Calculated properties

DFT-r2SCAN predicts that the YPdNiIn (110) surface (F-43m) (4.6 Å film) has a theoretical band gap E_g of 0.00 eV. mTASK gives RuAsSe (P21) a theoretical band gap E_g of 1.20 eV. DFT-HSE06 predicts that Ni7RhPd2 (C2) has a theoretical band gap E_g of 0.00 eV. DFT-r2SCAN predicts that the CaPdZnGa (11-20) surface (R3m) (8.7 Å film) has a theoretical band gap E_g of 0.00 eV. DFT-r2SCAN predicts that Cu2HgGeSe3Te (Amm2) has a theoretical band gap E_g of 0.00 eV. HSE06+D3 gives an ultrathin sheet of ordered Hf0.5Zr0.25Ti0.25S2 (Pm) (1 layer) a theoretical band gap E_g of 1.55 eV. Experiment gives bulk CdSe (P63mc) a band gap of 1.7 eV (300 K). HISS predicts that the (100) face of CdSe (cadmium selenide) (Pmmn) (4.3 Å film) has a theoretical band gap E_g of 3.13 eV. DFT-HSE06 predicts that Mg5Zn4 (I4/mmm) has a theoretical band gap E_g of 0.00 eV. DFT-HSE06 predicts that Y3PAs2 (Immm) has a theoretical band gap E_g of 0.00 eV. DFT-HSE06 gives the Ta2NbWC2 (11-20) surface (P3m1) (7.7 Å film) a theoretical band gap E_g of 0.00 eV. DFT-HSE06 gives a (11-20)-oriented slab of CuIrS2 (about 14 Å thick (on the ordered crystal's own axes), with Ru for the outermost Ir) a theoretical band gap E_g of 0.00 eV. DFT-HSE06 gives BaCa2RuFe2O9 (P3m1) a theoretical band gap E_g of 0.00 eV. DFT-HSE06 gives the ScVB4 (11-20) surface (P6/mmm) (6.0 Å film) a theoretical band gap E_g of 0.00 eV. DFT-HSE06 predicts that the Ta3Nb4Mn (110) surface (P4/mmm) (6.8 Å film) has a theoretical band gap E_g of 0.00 eV. DFT-r2SCAN predicts that the Pt3Ag2 (110) surface (I4/mmm) (7.8 Å film) has a theoretical band gap E_g of 0.00 eV. In experiments on MgGeN2 (Pna21), the band gap is 4.28 eV (film, optical transmittance). DD-r2SCANH predicts that wurtzite-derived magnesium germanium nitride has a theoretical band gap E_g of 4.86 eV. HSE12 predicts that an ultrathin sheet of ordered InSe0.75S0.25 (Pm) (2 layers) has a theoretical band gap E_g of 2.20 eV. Measurements on bulk Lu2O3 (Ia-3) find a band gap of 5.79 eV (optical spectra). HISS gives the (0001) surface of Lu2O3 (R-3c) (7.4 Å film) a theoretical band gap E_g of 4.21 eV. DFT-HSE06 predicts that the Ca2Mg4Zn (0001) surface (R-3m) (7.4 Å film) has a theoretical band gap E_g of 0.00 eV. DFT-r2SCAN predicts that the (001) surface of RhPt2Pd8 (C2/m) (5.9 Å film) has a theoretical band gap E_g of 0.00 eV. r2SCAN+D3(BJ) gives a sheet of TaWS3Se (Pm) (1 layer) a theoretical band gap E_g of 0.00 eV. DFT-HSE06 gives Y3Ag2Al (P-3m1) a theoretical band gap E_g of 0.00 eV. DFT-HSE06 predicts that the (110) surface of KO (Cmce) (4.8 Å film) has a theoretical band gap E_g of 2.26 eV. r2SCAN+D4 predicts that an ultrathin sheet of SbSe2 (C2/m) (2 layers) has a theoretical band gap E_g of 1.13 eV. DFT-HSE06 gives PdNb2Te5Se (Cm) a theoretical band gap E_g of 0.00 eV. HISS predicts that the KTiPSe5 (110) surface (C2/m) (13.5 Å film) has a theoretical band gap E_g of 2.19 eV. DFT-PBEsol predicts that the Pd3Au3Cu2 (100) surface (Immm) (3.9 Å film) has a theoretical band gap E_g of 0.00 eV. DFT-PBEsol predicts that a (110)-oriented slab of ScPtGaAl (about 12 Å thick (on the ordered crystal's own axes), with Zr for the outermost Sc) has a theoretical band gap E_g of 0.00 eV. r2SCAN+SOC gives the Y3PtIn5 (10-10) surface (P-62m) (12.8 Å film) a theoretical band gap E_g of 0.00 eV. DFT-HSE06 predicts that the (001) face of Ca2SiO4 (dicalcium silicate) (C2/c) (8.9 Å film) has a theoretical band gap E_g of 5.44 eV. DFT-HSE06 predicts that the Y2IrSi (010) surface (Amm2) (8.3 Å film) has a theoretical band gap E_g of 0.00 eV. r2SCAN+rVV10 gives the (010) surface of Ti5TaCo6 (Cmmm) (6.3 Å film) (remark: doubtful) a theoretical band gap E_g of 0.00 eV.